Simulation summary

- awaruite (FeNi3): BLYP magnetic moment 1.17 μB per atom; vs measured: saturation moment per atom 1.2 μB (Cu3Au type, ordered, approximate)
- CaF2-type cobalt disilicide, (111) surface plane, slab thickness = 9.2 Å: LDA work function 5.34 eV; vs measured: CoSi2 (Fm-3m): work function 4.4 eV (approximate mid-value of reported values)
- anhydrous sodium sulfate-V, (010) surface plane, slab thickness = 9.5 Å: MACE-MPA-0 (machine-learned potential) surface energy 0.46 J/m²
- LiPbN in No. 131: revTPSS density of states within about 0.4 eV of the Fermi level 0.258 states/eV per atom
- AlSb (aluminium antimonide) in No. 216, (110) surface plane, slab thickness = 10.9 Å: HSE06 electron affinity 4.17 eV; vs measured: electron affinity 3.65 eV (single crystal, (110) face, photoelectric threshold minus gap)
- ordered In0.8Ga0.2As in No. 8, neutral point defect V_In (site 2 of 4), 30-atom supercell: r2SCAN mean outward shift of the defect site's first shell of neighbours -0.317 Å, largest shift of a host atom 0.344 Å
- ordered In0.8Al0.2P in No. 160, (11-20) surface plane, slab thickness = 6.1 Å: PBEsol theoretical smallest direct gap 0.741 eV; vs measured: In0.8Al0.2P (P63mc): band gap 1.8 eV (nanostructure, 300 K, broad cathodoluminescence peak assigned to the shell)
- LT-TiPtGe, (110) surface plane, slab thickness = 6.4 Å: PBE surface energy 1.89 J/m²
- In2Ge2O7 (indium digermanate) in No. 227: HSE06@PBE theoretical widest gap near the Fermi level 3.278 eV, theoretical gap between filled and empty levels 3.278 eV; vs measured: In2Ge2O7 (C2/m): band gap 4.43 eV
- ordered Sn0.5Si0.5O2 in No. 65, (010) surface plane, slab thickness = 13.0 Å: HSE06@PBE ionization energy 8.62 eV
- ordered Hg0.5Zn0.5Te in No. 115: PBEsol elastic constant C44 23.21 GPa, Poisson's ratio (Hill average) 0.330, longitudinal speed of sound in a polycrystal 3.130 km/s, transverse speed of sound in a polycrystal 1.575 km/s, elastic Debye temperature 167.2 K
- Pt3PdSi4 in Pm, Al substituting for Si (site 3 of 4), 1 in 16: PBEsol substitution energy -0.78 eV
- Y2Ni2Ge in No. 71, (100) surface plane, slab thickness = 6.1 Å: PBEsol theoretical band gap 0.00 eV
- hexagonal Ti3Sn, (0001) surface plane, slab thickness = 4.8 Å: PBE surface energy 1.49 J/m²
- TlBi in F-43m, (110) surface, 4.8 Å film: PBEsol+D3 theoretical smallest direct gap 0.817 eV
- orthorhombic MgSiN2 in Pna21, (010) surface, 16.2 Å film: HSE06@PBE theoretical band gap 4.27 eV; vs measured: bulk MgSiN2 (Pna21): band gap 5.6 eV (X-ray emission and absorption)
- LiCuIn4 in No. 97, (100) surface plane, slab thickness = 10.1 Å: PBE surface energy 0.51 J/m²
- hexagonal yttrium oxide sulfide, (11-20) surface plane, slab thickness = 7.5 Å: LDA theoretical band gap 2.45 eV; vs measured: bulk Y2O2S (P-3m1): band gap 4.6 eV
- SnO2 (stannic oxide), point defect P_O in a sheet, 4.17% P doping: PBEsol+D3(BJ) (remark: doubtful) ionization energy 7.22 eV
- TiMoS2Te2 in No. 187, point defect Sb_Te, 1 of 8 replaced: LDA (remark: doubtful: it includes the strain energy of another functional's geometry) substitution energy 0.90 eV
- Si4C3Ge in No. 38, point defect P_Ge, 1 of 4 replaced: r2SCAN density of states within about 0.4 eV of the Fermi level 0.082 states/eV per atom
- ordered Ge0.5Si0.5O2 in No. 4, (001) surface plane, slab thickness = 14.1 Å: PBEsol theoretical band gap 2.67 eV
- Hf2Nb2C2PN in No. 139, point defect F_N, 1 of 4 replaced: PBEsol density of states within about 0.4 eV of the Fermi level 0.425 states/eV per atom
- BiSb3Se2Te4 in No. 8: r²SCAN+D3(BJ) theoretical gap between filled and empty levels 0.196 eV